In experiments on CdS (F-43m), the highest zone-centre phonon is 246 cm⁻¹ (film, 4.1 nm, 100 K, in situ resonant Raman). DFT (PBE) predicts that wurtzite CdS (P6₃mc, No. 186) (remark: without LO-TO splitting) has a highest Γ-point phonon frequency of 280 cm⁻¹. r2SCAN meta-GGA predicts that LaSbAl2O6 (I-42m) has a m_e* of 0.30 m0. MACE-MPA-0 (machine-learned potential) predicts that hexagonal Sn₂Mo (P6₄22, No. 181) has a wavenumber of the lowest-lying optical phonon at the Brillouin zone centre (negative if imaginary) of 66.32 cm⁻¹. In experiments on unstrained ZnS (8-layer polytype, P63mc), the volume is 19.71 Å³/atom (diffraction). DFT-LDA gives 8H-ZnS (biaxially strained by -2% in the (0001) plane) a V/N of 18.5 Å^3/atom.